DFT results

Calculations on Sc4PSb3 (Cmmm, no. 65) with LDA yield a V/N of 22.1 A^3/atom.

Calculations on MgSnO2 (I4mm, no. 107) (under biaxial strain of +0.5% in the (100) plane) with r²SCAN+D3(BJ) yield a V/N of 16.8 A^3/atom.

With HSE06, we obtain for Tl2KGaF6 (Fm-3m, no. 225) a V/N of 17.6 A^3/atom.

Calculations on Cs2KCuF6 (Fm-3m) (-1.6% biaxial strain in the (111) plane) with PBEsol yield a V/N of 17.5 A^3/atom.

With HSE03, we obtain for Heusler FeCo2Ga (under biaxial strain of +1.6% in the (001) plane) a V/N of 12.3 A^3/atom. Experiment gives unstrained FeCo2Ga (Fm-3m) a volume of 11.80 Å³/atom (diffraction).

Calculations on ScPb2TaO6 (Amm2, no. 38) with LDA yield a V/N of 13.2 A^3/atom.

Calculations on Sn3Ge2S10 (P-3m1, no. 164) (under biaxial strain of -0.8% in the (0001) plane) with LDA yield a V/N of 20.4 A^3/atom.

With PBEsol, we obtain for TiNbMo4 (P-3m1, no. 164) a V/N of 15.6 A^3/atom.

With optPBE-vdW, we obtain for Hf2SnSe4Te2 (C2/m, no. 12) a V/N of 29.4 A^3/atom.

Calculations on Zn3Ga3Te2SeI3 (P31m) with r²SCAN+D3(BJ) yield a V/N of 30.1 A^3/atom.

With r2SCAN, we obtain for AlN (Fm-3m, no. 225) (under biaxial strain of -1% in the (110) plane) a V/N of 8.1 A^3/atom. In experiments on unstrained AlN (P63mc), the volume is 10.43 Å³/atom (diffraction).

With PBEsol, we obtain for SrAgO2 (C2/m) a V/N of 15.1 A^3/atom.